compound; space group; case; theory; result; measured
orthorhombic ordered Ge0.5Sn0.5O2; Cmmm; -; DFT-PBE; minimum optical phonon frequency ω_min at the Γ point (imaginary modes negative) 120.6 cm^-1; -
Hf2ZrSSe5; P3m1; +0.8% biaxial strain in the (0001) plane; PBE+D3(BJ); strain component in the direction normal to (0001) -0.316 %; -
hexagonal TaN (tantalum nitride); P6_3/mmc; (0001) biaxial strain, ε∥ = -4.5%, ε⊥ = 0; AM05; "DOS within ~0.2 eV of EF 0.184 states/eV per atom; Fermi-surface average of vF 6.091 10⁵ m/s; strain-induced change in total energy 127.2 meV/atom; average of the two in-plane principal stresses (tension taken as positive) -47.67 GPa"; -
PbGa2O4; Ama2; -; DFT-PBE; V/N 16 Å^3/atom; volume 15.07 Å³/atom (diffraction)
MoS2 (molybdenum disulfide); -; sheet, uniaxial Δa/a0 = +1%, with a the shortest lattice vector; DFT-PBE; minimum optical phonon frequency ω_min at the Γ point (imaginary modes negative) 274.5 cm^-1; -
tetragonal ordered Ta0.5Nb0.5Co3; P4/mmm; -; WC; DOS within ~0.2 eV of EF 1.017 states/eV per atom; -
In2AlSb2As; P3m1; -; DFT-PBE; V/N 32 Å^3/atom; -
La2VMoN4; P-6m2; -; PET-MAD-S 1.6 (machine-learned potential); "G_Hill 107.4 GPa; Hill Young's modulus EH 271.9 GPa; elastic tensor component C11 314.4 GPa; elastic tensor component C12 100.4 GPa; elastic tensor component C13 123.6 GPa; elastic tensor component C33 447.7 GPa"; -